At the LDA level, Li7TaO6 in R3 shows a volume per atom of 8.8 Å^3/atom.
According to HSE06, MgNiO2 in P4/mmm (remark: doubtful: it includes the strain energy of another functional's geometry) has a formation energy from the elements of -2.18 eV atom⁻¹.
At the r2SCAN+D3(BJ) level, triclinic C7H6ClN3O4S2 in No. 1 (+1.5% biaxial strain in the (001) plane) (remark: doubtful) shows a direction-averaged hole mass mh (harmonic mean) of 5.333 m_e.
According to HSE03, tetragonal intermetallic Mn4Pt5 in No. 139 (remark: not the ground state) has a magnetic moment of 2.04 Bohr magnetons per atom.
At the OFR2 level, tetragonal intermetallic CaPtGa6 in No. 123 (+0.5% biaxial strain in the (001) plane) shows a DOS within ~0.2 eV of EF of 0.276 states/eV per atom.
At the LDA level, In7GaP2As6 in Pmm2 (remark: doubtful: it includes the strain energy of another functional's geometry) shows a formation energy from the elements of -0.21 eV atom⁻¹.
According to PBEsol, FeCo2B in Pnma (+1% biaxial strain in the (100) plane) has a magnetic moment of 1.12 Bohr magnetons per atom.
At the MS-B86bl level, monoclinic C6H4Br2O2Se in No. 7 (at 2 GPa) shows a calculated minimum direct band gap of 3.216 eV.
According to AM05, BiMnO3 in C2/c (spins alternating (100) planes) (remark: doubtful: it includes the strain energy of another functional's geometry) has an energy referenced to the solution from a ferromagnetic initial guess of 125.6 meV per Mn atom.
According to WC, tetragonal intermetallic CoCuAl2 in No. 139 (+1% uniaxial strain along [110]) has a DOS within ~0.2 eV of EF of 0.480 states/eV per atom.
According to PBEsol, MAX-phase CGaMo2 (+1.5% uniaxial strain along [11-20], other dimensions held) has a DOS within ~0.2 eV of EF of 0.579 states/eV per atom, a strain energy of 2.409 meV atom⁻¹ and a uniaxial tensile stress (negative in compression) of 4.435 GPa.
At the vdW-DF-cx level, rhombohedral La2ScAlO6 (lanthanum scandium aluminum oxide) in No. 148 shows a calculated Eg of 4.31 eV.
According to SevenNet-0 (machine-learned potential), tetragonal ScFeNiGe2 (scandium iron nickel germanide) in No. 119 has a bulk modulus B0 of 127 GPa.
At the PET-OMAD-S (machine-learned potential) level, orthorhombic Pb3S2Te in No. 71 shows a formation energy from the elements of -0.45 eV atom⁻¹.
Experiment gives CaF2 (Fm-3m) a volume of 13.59 Å³/atom (diffraction). At the PBEsol level, PbCl2-type CaF2 shows a volume per atom of 12.2 Å^3/atom.
According to r2SCAN, tetragonal intermetallic Mn2Cu3 in No. 139 (remark: not the ground state) has a formation energy from the elements of -0.03 eV atom⁻¹.
According to r2SCAN, tetragonal Mg2CuAlS4 (magnesium copper aluminum sulfide) in No. 121 has a volume per atom of 20.4 Å^3/atom.
At the HSE06+D3 level, triclinic C18H12N4 in No. 2 (+1.5% biaxial strain in the (001) plane) shows a maximum first-shell H–neighbour separation r_max of 1.094 Å.
At the PBEsol level, orthorhombic intermetallic Pd2CuAuZn in No. 63 shows a wavenumber of the lowest-lying optical phonon at the Brillouin zone centre (negative if imaginary) of 68.54 cm^-1.
According to MACE-MPA-0 (machine-learned potential), tetragonal intermetallic Mn4CoNi15 in No. 123 has a volume per atom of 11.4 Å^3/atom.
At the r2SCAN level, monoclinic intermetallic Pd3Ni7 in No. 12 shows a magnetic moment of 0.67 Bohr magnetons per atom.
At the r2SCAN+rVV10 level, monoclinic TiTaSnS6 (titanium tantalum tin sulfide) in No. 8 shows a density of 4.764 g/cm³, an average nearest-neighbor distance ⟨dNN⟩ of 2.453 Å, a lattice parameter along the a axis of 18.58 Å, a length of lattice vector b of 3.484 Å, a lattice constant c of 5.816 Å and a cell angle beta (conventional cell) of 90.34 deg.
At the SOGGA level, cubic SrCaY4O8 (strontium calcium yttrium oxide) in No. 216 (-0.8% biaxial strain in the (001) plane) shows a calculated Eg of 3.88 eV.
At the PBEsol level, triclinic Hf4Se3Te in No. 1 shows a ΔE relative to the C2 configuration of -7.944 meV atom⁻¹.
At the r2SCAN level, IrInS4 in P2/m (on the lattice of IrAuS4) shows a calculated Eg of 0.41 eV.
At the PBEsol+DMFT level, trigonal ZrVS4 (zirconium vanadium sulfide) in No. 164 shows a calculated Eg of 0.00 eV.
According to PBEsol, rhombohedral HgS3TeZn3 in No. 160 (+1.6% biaxial strain in the (0001) plane) has a strain energy of 3.630 meV atom⁻¹ and a mean in-plane normal stress in the tension-positive convention of 1.683 GPa.
Experimentally, unstrained O2Se (P42/mbc) has a volume of 14.58 Å³/atom (139 K, diffraction). According to r2SCAN+D3(BJ), orthorhombic O2Se in No. 26 (-0.75% biaxial strain in the (100) plane) has a volume per atom of 13.8 Å^3/atom.
At the BEEF-vdW level, tetragonal LuCu2O4 (lutetium copper oxide) in No. 88 (+2% uniaxial strain along [001]) shows a magnetic moment of 0.13 Bohr magnetons per atom.
At the PBEsol level, ZnMnO3 in Cmcm shows a density of 4.131 g/cm³, an average nearest-neighbor distance ⟨dNN⟩ of 1.798 Å, a lattice parameter along the a axis of 5.280 Å, a length of lattice vector b of 9.760 Å, a lattice constant c of 5.252 Å and an average distance from the Zn site to its 5 nearest neighbors of 2.042 Å.
At the PET-OMAD-S+D3(BJ) (machine-learned potential) level, monoclinic Mg2HfZrN4 (magnesium hafnium zirconium nitride) in No. 10 shows a G_VRH of 142.4 GPa, a Young's modulus (Voigt–Reuss–Hill average) of 341.1 GPa, a Poisson's ratio from the Hill-averaged bulk and shear moduli of 0.198, a speed of sound (longitudinal, polycrystalline) of 7.283 km s⁻¹, a S-wave velocity of the polycrystalline material of 4.471 km s⁻¹ and a ΘD (elastic) of 662.5 K.
According to HSE06+D3(BJ), triclinic C6H6N2O2Se in No. 2 has an electron effective mass of 2.28 m_e.